DFT results

MACE-MPA-0 (machine-learned potential) predicts that AuCuSn2 in P-3m1 has a volume of 21.6 Å³ per atom. PBE gives monoclinic In3PAsBi in Pm (biaxially strained by -0.8% in the (001) plane) a volume of 31.4 Å³ per atom. r²SCAN gives trigonal GeSi3C3Sn in P3m1 (at p = 6 GPa) a volume of 13.5 Å³ per atom. PET-OMat-S (machine-learned potential) gives Pb2FeTaO6 in P4/mmm (+0.8% biaxial strain in the (001) plane) (remark: not the ground state) a volume of 13.3 Å³ per atom. As measured, unstrained LaAlO3 (Pm-3m) has a volume of 11.11 Å³/atom (diffraction). PBEsol predicts that cubic perovskite LAO (-3% strain applied along the [111] axis) has a volume of 10.5 Å³ per atom. As measured, HfO2 (P21/c) has a volume of 11.53 Å³/atom (diffraction). r²SCAN predicts that monoclinic hafnia in C2/m has a volume of 14.3 Å³ per atom. MACE-MPA-0 (machine-learned potential) gives Ga2GeSiO7 in Cm a volume of 11.4 Å³ per atom. LDA gives orthorhombic PbSnO2 (lead tin oxide) in Cmc21 (at p = 4.5 GPa) a volume of 15.6 Å³ per atom.